CaCl2-type PtO₂, neutral Pt monovacancy, calculated in a cell of 24 atoms by HLE17 => total spin magnetic moment of the cell 4 μ_B, highest spin magnetic moment among all atomic sites 0.432 μ_B
CdCl₂ [R3̄m], atomically thin sheet, 3 layers thick by rev-vdW-DF2 => theoretical band gap Eg 3.51 eV; vs measured: bulk CdCl2 (R-3m): band gap 6.4 eV (single crystal, near-normal-incidence reflectance)
Ag₃In (001) [Pmmn], 5.1 Å thick by DFT (PBEsol) => theoretical band gap Eg 0.00 eV
lautite (CuAsS) [Pnma], P substituting for As, 1 in 16 by r2SCAN meta-GGA => density of states N(E) averaged over approximately EF ± 0.4 eV 0.073 states/eV per atom
WMo₄S₄Se₆ [Cm], atomically thin sheet, layer count 1 by DFT-LDA => theoretical direct gap Eg,dir 1.561 eV
Pt₅Ni₄Cu (110) [P4/mmm], 5.7 Å thick by DFT-LDA => E_vac − EF 5.41 eV
M'-LuTaO4 [P2/c], Hf substituting for Lu, 1 in 4 by GAM => total spin magnetic moment of the cell 0.999 μ_B, highest spin magnetic moment among all atomic sites 0.642 μ_B
Ag₂Cu [P3m1] by r2SCAN+D3(BJ)-ATM+SOC => density of states N(E) averaged over approximately EF ± 0.4 eV 0.261 states/eV per atom
Ga₅AlPSb₅ [P1], Sb-site As (site 5 of 5), 1 of 10 replaced by HSE06 hybrid DFT (remark: doubtful: it includes the strain energy of another functional's geometry) => energy of substitution -0.56 eV
Ge₅Te₆ [C2/m], Ge-site Sb (site 1 of 3), 1 of 15 replaced by DFT-LDA => density of states N(E) averaged over approximately EF ± 0.4 eV 0.506 states/eV per atom
Sc₆BiSe₃ (100) [P2₁/m], 10.0 Å thick by optB88-vdW => E_vac − EF 3.16 eV
In₄PAs₃ [R3̄m], neutral In monovacancy (next to 6 As), 32 atoms per supercell, pure elements as reference by r2SCAN meta-GGA => defect formation enthalpy ΔHf 2.10 eV